Calculated properties

GaInO₃ in R32 by DFT (PBE) (remark: doubtful) => orientationally averaged effective hole mass (harmonic average) 2.211 m_e
RbCsGeI₆ in F4̄3m by DFT (PBEsol) => wavenumber of the lowest-lying optical phonon at the Brillouin zone centre (negative if imaginary) 19.01 cm-1
AuAg₂Br₃ in P3̄m1 by DFT (PBEsol) => mean atomic volume 22.8 A^3/atom
SnC₂O₆ in C222 by MACE-MPA-0 (machine-learned potential) (remark: doubtful: it relaxed to a cell whose proportions differ from the given one's by over 8%) => mean atomic volume 12.2 A^3/atom
defect chalcopyrite CdGa2Se4 in I-4, +4.5% biaxial strain in the (001) plane by HSE06 hybrid DFT => theoretical minimum vertical band gap 2.159 eV [lab value: unstrained CdGa2Se4 (I-4): smallest direct gap = 2.41 eV (direct, optical absorption)]
HgPtSi in F4̄3m by DFT (PBEsol) => E_f -0.01 eV atom⁻¹
VScTe₁₀, sheet, strained -0.8% along both in-plane axes by DFT (PBE) => theoretical energy band gap 0.00 eV
2H-WS₂ by r2SCAN meta-GGA (remark: doubtful: it includes the strain energy of another functional's geometry) => energy relative to the R3m phase -1.36 meV atom⁻¹
rock-salt SrS in Fm-3m, at 3 GPa by GW (G0W0@PBE) => theoretical energy band gap 3.84 eV [lab value: SrS (Fm-3m) at ambient pressure: band gap = 4.1 eV]
Cd6ZnSTe6 in Cm, -0.5% biaxial strain in the (100) plane by DFT (PBEsol) => mean atomic volume 31.6 A^3/atom
VNbC in P3m1 by r2SCAN meta-GGA => near-Fermi-level density of states (DOS, window half-width ≈ 0.2 eV) 0.425 states/eV per atom
ZnBaOS in Cmcm, -3% uniaxial deformation along [100] by r2SCAN meta-GGA => distance from S to its farthest first-shell neighbor 2.299 Å, average transverse strain 0.901 %
ordered Sn₀.₂₅Si₀.₂₅Ge₀.₅ in Cm by HSEsol => theoretical energy band gap 0.69 eV
AlCuTi₂ in Cmmm, +1.2% uniaxial deformation along [100] by DFT (PBEsol) => theoretical energy band gap 0.00 eV
Hg₂Cd₂SeTe₃ in Cm by Stillinger-Weber (force field) => mean atomic volume 32.2 A^3/atom
ordered InP₀.₅As₀.₅ in P4̄m2 by DFT (PBEsol) => mean atomic volume 26.6 A^3/atom
PtZrSe₄, sheet by DFT (PBEsol) => theoretical energy band gap 0.81 eV
HfC in P63/mmc by revPBE => near-Fermi-level density of states (DOS, window half-width ≈ 0.2 eV) 0.230 states/eV per atom
B11 AgTi by DFT (PBEsol) => near-Fermi-level density of states (DOS, window half-width ≈ 0.2 eV) 0.464 states/eV per atom, avg. Fermi velocity vF 3.943 10⁵ m/s
YGaInN3 in P3m1, on the lattice of YScInN3 by HSE06 hybrid DFT => theoretical energy band gap 1.99 eV
GaIn₃N₃As in P3m1, +2% biaxial strain in (112̄0), no Poisson relaxation by DFT (PBEsol) (remark: without LO-TO splitting) => highest optical phonon frequency at Γ 523 cm-1
Pb₂TiS₆ in P3̄m1, ε_biax = +1.5% in the (0001) plane by PBE+D3(BJ) => lattice strain perpendicular to the (0001) planes -1.765 %
IrTbSi₂ in Immm, -1% uniaxial deformation along [100] by DFT (PBE) => distance from Si to its farthest first-shell neighbor 2.656 Å, average transverse strain 0.296 %
ordered W₀.₂₅Mo₀.₇₅Te₂ in Pmm2, +2% biaxial strain in (010), no Poisson relaxation by r2SCAN+rVV10 => total energy per atom referenced to zero strain 9.907 meV atom⁻¹, average in-plane stress (tensile positive) 2.998 GPa
MoSi2C3 in P3m1 by DFT-LDA => E_f 0.11 eV atom⁻¹
GaIn₆As₇ in R3m, +1% biaxial strain in (0001), no Poisson relaxation by DFT (PBE) => total energy per atom referenced to zero strain 2.049 meV atom⁻¹, average in-plane stress (tensile positive) 1.145 GPa
SnSrO₃ in Imma, ε_biax = +1.5% in the (001) plane by HSE06@PBE => theoretical energy band gap 2.80 eV [lab value: unstrained SnSrO3 (perovskite, Pnma): optical gap = 4.06 eV]
ordered Ge₀.₅Si₂.₅N₄ in Pm, -1% uniaxial deformation along [010] by HSE06@PBE => theoretical minimum vertical band gap 5.890 eV
Ni₂OsSi in Fm3̄m by SevenNet-l3i5 (machine-learned potential) => wavenumber of the lowest-lying optical phonon at the Brillouin zone centre (negative if imaginary) -28.38 cm-1
H-phase Ti₂CS by DFT (PBEsol) => near-Fermi-level density of states (DOS, window half-width ≈ 0.2 eV) 0.247 states/eV per atom
AlIn₃Sb₃As in Pm by DFT (PBE) => smallest first-neighbour distance of arsenic 2.617 Å, distance from As to its farthest first-shell neighbor 2.740 Å
Ga2TeSe in P-6m2, +1.6% uniaxial strain along [1-100] by SevenNet-0+D3(BJ) (machine-learned potential) => total energy per atom referenced to zero strain 1.034 meV atom⁻¹, tension-positive uniaxial stress 0.769 GPa